[DFT (r2SCAN)] NaLuSe2 (R-3m): r2SCAN gap without the coupling = 2.26 eV
[DFT (r2SCAN)] AgZn₃InS₅ (P1, triclinic): r2SCAN gap without the coupling = 1.74 eV
[DFT (r2SCAN)] Li₃BaSb₂ (C2/m, monoclinic): r2SCAN gap without the coupling = 0.26 eV
[DFT (r2SCAN)] KReO₂F₄ (P-42₁m, tetragonal): r2SCAN gap without the coupling = 3.82 eV
[DFT (r2SCAN)] C₄H₁₁GaN₂S₂ (P2₁/c, monoclinic): r2SCAN gap without the coupling = 4.08 eV
[DFT (r2SCAN)] C11H21AuCl4N2 (Cmc21): r2SCAN gap without the coupling = 1.58 eV
[DFT (r2SCAN)] Fr4PoS (P4/mmm): r2SCAN gap without the coupling = 1.47 eV
[DFT (r2SCAN)] Ca₆Au₂N₃Cl (P-3m1, trigonal): r2SCAN gap without the coupling = 1.04 eV
[DFT (r2SCAN)] Lu(IO3)3 (P21/c): r2SCAN gap without the coupling = 4.17 eV
[DFT (r2SCAN)] Sr₂AuO₂Cl (R-3m, rhombohedral): r2SCAN gap without the coupling = 2.97 eV
[DFT (r2SCAN)] ordered Na₀.₅Li₀.₅CaF₃ (R3, rhombohedral): r2SCAN gap without the coupling = 7.82 eV
[DFT (r2SCAN)] Bi₆MgO₈(SO₄)₂ (C2, monoclinic): r2SCAN gap without the coupling = 3.56 eV
[DFT (r2SCAN)] Ga₂AtBr (C2/m, monoclinic): r2SCAN gap without the coupling = 0.50 eV
[DFT (r2SCAN)] K₂Pb₂USe₆ (C2/m, monoclinic): r2SCAN gap without the coupling = 0.85 eV
[DFT (r2SCAN)] CsTlIn₂Br₈ (I-4, tetragonal): r2SCAN gap without the coupling = 3.48 eV
[DFT (r2SCAN)] Rb₃AuBr₆ (Immm, orthorhombic): r2SCAN gap without the coupling = 0.99 eV
[DFT (r2SCAN)] magnesium gallium sulfide (R-3m, rhombohedral): r2SCAN gap without the coupling = 1.71 eV
[DFT (r2SCAN)] TlGaSiO₄ (P6₃, hexagonal): r2SCAN gap without the coupling = 4.56 eV
[DFT (r2SCAN)] Ba₃AlS₄Br (Pnma, orthorhombic): r2SCAN gap without the coupling = 3.56 eV
[DFT (r2SCAN)] Na₂OsO₄ (P-62m, hexagonal): r2SCAN gap without the coupling = 0.52 eV
[DFT (r2SCAN)] Rb₃Ca₂H₇ (I4/mmm, tetragonal): r2SCAN gap without the coupling = 3.70 eV
[DFT (r2SCAN)] FrRbSO₄ (P3m1, trigonal): r2SCAN gap without the coupling = 5.38 eV
[DFT (r2SCAN)] SnSiO₃ (P2/c, monoclinic): r2SCAN gap without the coupling = 2.83 eV
[DFT (r2SCAN)] SrP₂ (P2₁/c, monoclinic): r2SCAN gap without the coupling = 1.05 eV; vs expt.: band gap 1.3 eV (UV-vis spectroscopy)
[DFT (r2SCAN)] PtTiO₄ (I4₁md, tetragonal): r2SCAN gap without the coupling = 1.03 eV
[DFT (r2SCAN)] Rb2GeAs2 (Ibam): r2SCAN gap without the coupling = 1.18 eV
[DFT (r2SCAN)] Cs₄AuBr₂Cl (P2/m, monoclinic): r2SCAN gap without the coupling = 3.72 eV
[DFT (r2SCAN)] ordered ZnGe₀.₅Si₀.₅N₂ (P2₁, monoclinic): r2SCAN gap without the coupling = 3.18 eV
[DFT (r2SCAN)] C₁₂H₈ClN₃OS (P-1, triclinic): r2SCAN gap without the coupling = 2.93 eV
[DFT (r2SCAN)] BiAuO3 (Pnma): r2SCAN gap without the coupling = 1.15 eV
[DFT (r2SCAN)] stannite CZGeSe (I-42m, tetragonal): r2SCAN gap without the coupling = 0.09 eV; vs expt.: Cu2ZnGeSe4 (I-4): band gap 1.38 eV (powder, diffuse reflectance)
[DFT (r2SCAN)] BaBiF₇ (Pa-3, cubic): r2SCAN gap without the coupling = 2.84 eV